DFT results

1. HfVO4 (No. 12), (100) slab, 18.1 Å film: r2SCAN+rVV10 maximum local spin moment 0.784 μ_B
2. CdNiF4, thin film exposing the (010) face, about 10 Å thick ({110} on the underlying tetragonal axes), with Br for the outermost F: r²SCAN maximum local spin moment 1.757 μ_B
3. Cr3Mn3Te8 (No. 166): HSE06 maximum local spin moment 4.538 μ_B
4. LiAc2FeO6 (No. 225): PBEsol (remark: not the ground state) maximum local spin moment 2.227 μ_B
5. FrOsF6 (No. 148), (11-20) slab, 12.1 Å film: r2SCAN+D3(BJ)-ATM maximum local spin moment 1.670 μ_B
6. RbCaBrI2 (No. 11), Te atom occupying a Br lattice site (Te_Br), 1 in 6: r2SCAN+D3(BJ)-ATM (remark: doubtful: the result may have an error that comes from the set-up or the analysis) maximum local spin moment 0.616 μ_B
7. BaLaFeO4 (No. 107), (100) slab, 3.8 Å film: HSE06 maximum local spin moment 3.894 μ_B
8. Cu2MnGeS4 (Pmn21): r²SCAN maximum local spin moment 4.306 μ_B; vs measured: ordered moment = 4.3 μB (for Mn, neutron diffraction)
9. RaCo2F6 (No. 162): r²SCAN maximum local spin moment 2.738 μ_B
10. Ge4HfSnO8 (No. 10), neutral Ge vacancy (V_Ge) (site 2 of 2), 42-atom cell: HSE06 (remark: doubtful: the result may have an error that comes from the set-up or the analysis) maximum local spin moment 0.147 μ_B
11. BaRhBiO6 (P312): AM05 maximum local spin moment 0.987 μ_B
12. Fe2Pd8Ag (No. 12), (100) slab, 13.2 Å film: r²SCAN (remark: doubtful: the result may have an error that comes from the set-up or the analysis) maximum local spin moment 3.630 μ_B
13. Cu2InO4 (No. 88): HSE12s maximum local spin moment 0.758 μ_B
14. Cr3GaTiSe8 (No. 160): Hartree-Fock maximum local spin moment 3.208 μ_B
15. CoC4N2H4Cl2 (No. 65), two-dimensional (2D) nanosheet, 2 layers: HSE06 maximum local spin moment 2.667 μ_B
16. BaUTe4 (No. 12), (100) slab, 12.3 Å film: PBEsol (remark: doubtful: the k-mesh, or the interpolation on it, may be too coarse) maximum local spin moment 2.261 μ_B